First-principles data

SnPd<sub>5</sub> in C2/m, +3% equibiaxial strain in (010), other strain components zero by HSE06 => computed band gap E<sub>g</sub> 0.00 eV
AlAu<sub>2</sub>Mg in Fm-3m by r2SCAN => ρ 11.11 g/cm³, average nearest-neighbor distance 2.786 angstrom, a 6.433 angstrom, average of the 8 shortest interatomic distances from the Mg site 2.786 angstrom
CuSc<sub>3</sub>O<sub>6</sub> in P-1, +3% equibiaxial strain in (010), other strain components zero by LDA => computed lowest direct band-gap energy E<sub>dir</sub> 0.624 eV
NiIr<sub>2</sub> in P-3m1 by r2SCAN+rVV10 => mean density of states in a window of roughly ±0.2 eV centred on E<sub>F</sub> 1.083 states/eV per atom, avg. Fermi velocity v<sub>F</sub> 4.480 10⁵ m/s, spin polarisation of the electronic states near the Fermi level -23.20 %, largest on-site spin moment 0.529 Bohr magnetons
Ba<sub>2</sub>SeH<sub>2</sub> in I4/mmm by PET-OMAD-S (machine-learned potential) => ΔE<sub>f</sub> -1.10 eV per atom
TaSi in P-6m2 by MACE-MPA-0 (machine-learned potential) (remark: doubtful: it relaxed to a cell whose proportions differ from the given one's by over 8%) => average volume per atom 16.0 Å³/atom
Al<sub>3</sub>Ga<sub>2</sub>P<sub>3</sub>As<sub>2</sub> in R3m by optB88-vdW => CBM effective mass 0.37 m_0
SrCaAuSb in F-43m, +1.5% uniaxial strain along [100] by HSE06 => lowest Γ-point phonon frequency excluding acoustic modes (imaginary reported as negative) 41.29 cm^-1
fluorite-type NiSi<sub>2</sub>, +2% equibiaxial strain in (001), other strain components zero by r2SCAN => electrical resistivity at 300 K 11.3 μΩ·cm [expt.: unstrained NiSi2 (Fm-3m): resistivity = 50 μΩ cm (approximate)]
Al<sub>5</sub>Ni<sub>2</sub>IrRu<sub>2</sub> in P4mm, [100] axis strained by +3%, remaining dimensions unchanged by PBEsol => λ<sub>ep</sub> 0.275, electron mean free path at 300 K 10.87 nm
LiRuF6 in P312, +3% biaxial strain in the (11-20) plane, other dimensions held by r2SCAN => largest on-site spin moment 1.837 Bohr magnetons, strain-induced change in total energy 4.911 meV per atom, average in-plane stress (tensile positive) 2.027 GPa
La<sub>2</sub>O<sub>2</sub>S in Pnnm by r2SCAN => average volume per atom 19.9 Å³/atom [expt.: La2O2S (P-3m1): volume = 19.70 Å³/atom (diffraction)]
LaPt2ZnSi2 in P-3m1 by PBEsol (remark: without LO-TO splitting) => top zone-centre optical mode 314 cm^-1
As<sub>4</sub>Te<sub>3</sub>SeCl<sub>4</sub> in P1 by rVV10 (remark: doubtful) => CBM effective mass 0.51 m_0
InHS in P-1 by AFQMC => cohesion energy 3.082 eV per atom
Al<sub>4</sub>P<sub>2</sub>AsSb in R3m, biaxial ε<sub>∥</sub> = -1.5%, (0001) plane by PET-OMAD-S (machine-learned potential) => average κ<sub>L</sub> at 300 K 18.85 W m-1 K-1, in-plane (⊥ c) lattice thermal conductivity at 300 K 23.79 W m-1 K-1, direction-averaged lattice contribution to the thermal conductivity at 300 K with every element isotopically pure 18.95 W m-1 K-1
VWS2Te2 in P-6m2 by HSE06 => computed band gap E<sub>g</sub> 0.00 eV
GaCoBa<sub>2</sub> in R3m by rev-vdW-DF2 => lowest Γ-point phonon frequency excluding acoustic modes (imaginary reported as negative) 37.41 cm^-1
Zr<sub>3</sub>SSe<sub>5</sub> in P3m1, under an applied pressure of 2 GPa by GFN1-xTB (tight binding) (remark: doubtful: it relaxed to a cell whose proportions differ from the given one's by over 8%) => lowest Γ-point phonon frequency excluding acoustic modes (imaginary reported as negative) 22.96 cm^-1
FeLiI<sub>4</sub> in I-4 by PBEsol (remark: not the ground state) => θ<sub>D</sub> from the mean sound velocity 90.98 K
Hf2Cr3Mn in R-3m by r2SCAN (remark: doubtful: the reference from which the result counts may be unsound) => ΔE<sub>f</sub> 0.06 eV per atom
ZnRu<sub>4</sub>La<sub>2</sub>Ge<sub>3</sub> in P-4m2 by MACE-MPA-0 (machine-learned potential) (remark: without LO-TO splitting) => top zone-centre optical mode 230 cm^-1
TlGaOs in I4mm by LDA => computed band gap E<sub>g</sub> 0.00 eV
AgCo2Al3 in P4/mmm by HISS => computed band gap E<sub>g</sub> 0.00 eV